Task: estimate the HSE06 result for Hf2InTe4 in P2/m (+3% uniaxial strain parallel to [010]).
Answer: atomic volume 34.4 A^3/atom

Q: What does PBEsol+DMFT give for post-perovskite ferric oxide in Cmcm (+1.2% (010) biaxial strain)?
A: The largest persistent d-electron local moment in the paramagnet is 4.750 Bohr magnetons and the largest instantaneous d-electron local moment is 4.773 Bohr magnetons.

Q: What does MACE-MPA-0 (machine-learned potential) give for CuAl3P2Se2 in P-4m2?
A: The frequency of the lowest Γ-point optical mode (negative values denote imaginary frequencies) is 53.67 cm⁻¹.

Q: What does optB88-vdW give for a sheet of K2O (remark: doubtful: the pseudopotential, basis or grid may have caused an error)?
A: The calculated VBM–CBM gap is 1.31 eV.

Q: What does r²SCAN give for Mg3Cd3S4Se2 in P3m1 (+3% biaxial strain in the (0001) plane, other dimensions held)?
A: The calculated Eg^dir is 1.794 eV.

Task: estimate the r2SCAN+D3(BJ) result for C26H12Se8 in P-1 (remark: without LO-TO splitting).
Answer: top zone-centre optical mode 3229 cm⁻¹

Q: What does PBEsol+DMFT give for Re3VS4Te4 in R3m?
A: The largest persistent d-electron local moment in the paramagnet is 0.164 Bohr magnetons, the largest instantaneous d-electron local moment is 1.794 Bohr magnetons and the quasiparticle mass renormalisation is 1.048.

Q: What does LAK give for A15 Mo3Pt in Pm-3n?
A: The atomic volume is 16.1 A^3/atom.
As measured, it has a volume of 15.50 Å³/atom (diffraction).

Task: estimate the AK13 result for C30H18 in C2/c (6 GPa).
Answer: hole effective mass mh* harmonically averaged over directions 1.329 m₀

Task: estimate the BEEF-vdW result for Zr2MnPt9 in P4/mmm.
Answer: atomic volume 16.4 A^3/atom

Q: What does r²SCAN give for MnFe3B4 in Pmm2?
A: The lattice parameter along the a axis is 2.927 Å, the lattice constant b is 2.934 Å, the length of lattice vector c is 7.628 Å, the volumetric mass density is 6.734 g/cm3 and the average nearest-neighbor distance is 1.969 Å.

Task: estimate the PBEsol result for CrTe2 in C2/m (spins parallel).
Answer: lattice parameter along the a axis 6.503 Å, lattice constant b 3.754 Å, length of lattice vector c 5.964 Å, volumetric mass density 7.006 g/cm3 and average nearest-neighbor distance 2.656 Å

Task: estimate the DSH result for COTe in R3m.
Answer: calculated Eg^dir 5.768 eV

Task: estimate the HSE06 result for Ba2HfO4 in I4/mmm.
Answer: calculated VBM–CBM gap 4.89 eV

Q: What does r²SCAN give for NiIn4 in I4/mmm?
A: The ΔEf is -0.01 eV per atom.

Q: What does PET-OMat-S+D3(BJ) (machine-learned potential) give for ZrMo2Se8 in P-3m1?
A: The atomic volume is 27.3 A^3/atom.